## Pb2TeS (P4/mmm)
DFT (PBE) results
volume per atom: 31.5 Å³/atom

## MgSnSi2O7 (C2)
rigid-ion Morse (force field) results
volume per atom: 11.5 Å³/atom

## GeSiO4 (Cmmm), (100) in-plane biaxial strain of +2%
DFT (PBEsol) results
volume per atom: 8.9 Å³/atom

## Ru-Co-Ni compound RuCo4Ni2 (Cm), (010) in-plane biaxial strain of +1.6%
PET-OMat-S (machine-learned potential) results
volume per atom: 11.6 Å³/atom

## magnesium zinc cadmium oxide (MgZn4CdO6) (P3m1), (0001) in-plane biaxial strain of +0.8%
PET-OMAD-S+D3(BJ) (machine-learned potential) results
volume per atom: 12.3 Å³/atom

## CrSiO4 (Cmmm)
DFT (PBEsol) results
volume per atom: 8.6 Å³/atom

## strontium lanthanum gallium oxide (SrLaGaO4) (I4mm), (100) in-plane biaxial strain of -0.5%
DFT (PBEsol) results
volume per atom: 13.1 Å³/atom

## lithium titanium oxide (Li4TiO4) (Cmcm), [001] axis strained uniaxially by -1%
rigid-ion Morse (force field) results
volume per atom: 10.1 Å³/atom

## AlAsO4 (I-4), (001) in-plane biaxial strain of -0.8%
MACE-MPA-0+D3(BJ) (machine-learned potential) results
volume per atom: 16.5 Å³/atom
lab value: unstrained AlAsO4 (P3121): volume = 13.66 Å³/atom (diffraction)

## tantalum chromium nitride (TaCr5N6) (P-6m2), pressurized to 6 GPa
PET-OMAD-S (machine-learned potential) results
volume per atom: 8.2 Å³/atom

## Y2GeSiO7 (Cm), [001] axis strained uniaxially by -1%
SevenNet-l3i5+D3(BJ) (machine-learned potential) results
volume per atom: 13.7 Å³/atom

## copper gallium aluminum oxide (Cu2GaAlO4) (P-3m1)
PET-MAD-S 1.6+D3(BJ) (machine-learned potential) results
volume per atom: 10.3 Å³/atom

## wolframite-type ScTaO4, [001] axis strained uniaxially by -1.5%
r2SCAN meta-GGA results
volume per atom: 11.7 Å³/atom

## zinc-blende ZnSe (F-43m)
r2SCAN meta-GGA results
volume per atom: 22.8 Å³/atom
lab value: volume = 22.76 Å³/atom (diffraction)

## lanthanum praseodymium vanadium oxide (LaPrV2O6) (P4/mmm)
CHGNet 0.3.0 (machine-learned potential) results
volume per atom: 12.3 Å³/atom

## MgMn5S3Se3 (P3m1), (10-10) in-plane biaxial strain of -3%
MACE-MPA-0 (machine-learned potential) results
volume per atom: 24.1 Å³/atom